Within r2SCAN, Ta5Sc [C2/m] is found to have a θD from elastic constants of 254.8 K.

Cs3Cl2Br [P-6m2] was studied in PBEsol, where its C33 equals 27.75 GPa, its C44 equals 8.27 GPa, its ν_VRH equals 0.317, its speed of sound (longitudinal, polycrystalline) equals 2.439 km/s, its polycrystalline transverse sound velocity equals 1.262 km/s and its θD from elastic constants equals 120.5 K.

Within evGW@r2SCAN, RbTl3I4 [Cmmm] is found to have a calculated smallest valence-to-conduction band gap at the same k-point of 4.379 eV.

SnSb3 [Pmm2] was studied in LDA (remark: doubtful: it includes the strain energy of another functional's geometry), where its energy relative to the R-3m phase equals 14.19 meV per atom.

Within PBEsol, 3R-silver gallate (uniaxial [0001] strain of +1.6%, laterally clamped) is found to have an electron band mass of 0.31 m_0.

Sn2Rh [I4/mcm] (+2% isotropic strain within the (110) plane) was studied in r2SCAN, where its a-axis length equals 6.453 Å, its unit-cell parameter c equals 5.842 Å, its density equals 9.297 g/cm³, its mean nearest-neighbour distance equals 2.814 Å, its shortest Sn nearest-neighbour distance equals 2.797 Å and its maximum first-shell Sn–neighbour separation r_max equals 3.602 Å. Experiment gives unstrained Sn2Rh (CoGe2 type) a density of 9.39 g/cm³ (low-temperature form). Experiment gives unstrained Sn2Rh (I4/mcm) a = 6.41, c = 5.656 Å (diffraction).

MnMg2IBr5 [Cm] (magnetic moments reversed on every other (110) plane) was studied in r2SCAN (remark: doubtful: it includes the strain energy of another functional's geometry), where its energy relative to the FM-initialized state equals -1.23 meV per Mn atom.

Within r2SCAN, AlCd2CuTe4 [I-42m] is found to have a calculated smallest valence-to-conduction band gap at the same k-point of 1.292 eV.

Within MACE-MPA-0 (machine-learned potential), Cd5Hg3Se6Te2 [R3m] (-0.75% uniaxial strain along [1-100]) is found to have an average volume per atom of 32.2 Å³ per atom.

Within PBEsol, Pb3CdSSe3 [Amm2] (Pm-type ordering) is found to have an average volume per atom of 26.2 Å³ per atom.

Within PBEsol, Hg2Cd2KP3 [R-3m] is found to have an average volume per atom of 24.2 Å³ per atom.

Within SevenNet-l3i5 (machine-learned potential), CuKCs4O2Te [P4/mmm] (constrained to the Cs4KCuO2Se lattice) is found to have a C44 of 4.38 GPa, a ν_VRH of 0.341, a speed of sound (longitudinal, polycrystalline) of 2.670 km/s, a polycrystalline transverse sound velocity of 1.312 km/s and a θD from elastic constants of 133.3 K.

Within B3LYP, KLaBaS3 [Cmcm] (constrained to the BaLaAgS3 lattice) is found to have a calculated smallest valence-to-conduction band gap at the same k-point of 3.259 eV.

PdPtRu6 [Fm-3m] was studied in PBEsol, where its calculated bandgap energy equals 0.00 eV.

C12H4Br4O2 [P21/c] (at 4 GPa) was studied in HSE06+D3(BJ) (remark: without LO-TO splitting), where its highest optical phonon frequency at Γ equals 3261 cm^-1.

B4N2PSb [R3m] was studied in r2SCAN+rVV10, where its E_form equals 0.07 eV/atom.

Nb2TaN3 [R32] was studied in SCAN, where its average volume per atom equals 10.9 Å³ per atom.

RaAs2O6 [P-31m] (+1.6% [1-100] uniaxial strain) was studied in r2SCAN, where its average volume per atom equals 14.2 Å³ per atom.

Within PBEsol, YSr2O3 [P-3m1] (P-3m1-type order, 33% pairs of dissimilar atoms) is found to have a mean density of states in a window of roughly ±0.4 eV centred on EF of 0.225 states/eV per atom.

Zr5CdPb3 [P63/mcm] (+0.5% biaxial strain in the (0001) plane) was studied in MACE-MPA-0 (machine-learned potential), where its average volume per atom equals 23.3 Å³ per atom.

Within OFR2, SnIr [R-3m] is found to have a mean density of states in a window of roughly ±0.2 eV centred on EF of 0.579 states/eV per atom, a mean magnitude of the group velocity on the Fermi surface of 5.463 10⁵ m/s and an energy relative to the P63/mmc phase of 350.8 meV per atom.

Within EAM (force field), Pt10TiTa [C2/m] is found to have a bulk modulus K of 233 GPa.

Within CAM-B3LYP, stannite-type CZGeSe (+1% isotropic strain within the (100) plane) is found to have an average volume per atom of 22.5 Å³ per atom. Measurements on unstrained Cu2ZnGeSe4 (I-42m) find a volume of 21.73 Å³/atom (diffraction).

Cr2V5Zr [I4/mmm] was studied in r2SCAN, where its mean density of states in a window of roughly ±0.2 eV centred on EF equals 1.562 states/eV per atom, its C11 equals 267.7 GPa, its C12 equals 142.5 GPa, its C13 equals 136.9 GPa, its C33 equals 260.3 GPa and its C44 equals -4.68 GPa.

Within r2SCAN, anti-CdCl2-type cesium monoxide is found to have an E_form of -1.14 eV/atom. When Cs2O (R-3m) is measured, the formation enthalpy is -82.7 kcal/mol (298 K).

Within r2SCAN, SnGe3Si10 [R3m] (+2% biaxial strain in the (0001) plane) (remark: doubtful: the gap is so narrow that the bands may be crossed or inverted) is found to have a calculated smallest valence-to-conduction band gap at the same k-point of 0.201 eV.

GaCuOTe [P4/nmm] (constrained to the CuAlOTe lattice) was studied in r2SCAN, where its mean nearest-neighbour distance equals 2.287 Å and its average nearest-neighbor distance at the 4-coordinate Ga site equals 2.006 Å.

Mn2WMgB4 [Pmmm] was studied in HSE06, where its calculated bandgap energy equals 0.00 eV.

NiSrBaSbO6 [F-43m] (-1% isotropic strain within the (001) plane) was studied in PET-MAD-S 1.6 (machine-learned potential), where its average volume per atom equals 12.4 Å³ per atom.

Within optB86b-vdW, URuSn5 [P4/mmm] is found to have a net spin moment of 0.33 Bohr magnetons per atom.

Within PBEsol, NiRh4Mo3 [Cmm2] (remark: without LO-TO splitting) is found to have a highest optical phonon frequency at Γ of 229 cm^-1.

Within HSE06, Sr2PI [R-3m] is found to have a density of 3.971 g/cm³, a mean nearest-neighbour distance of 3.154 Å, an a-axis length of 4.526 Å, a unit-cell parameter c of 23.55 Å and an average nearest-neighbor distance at the 6-coordinate P site of 3.021 Å.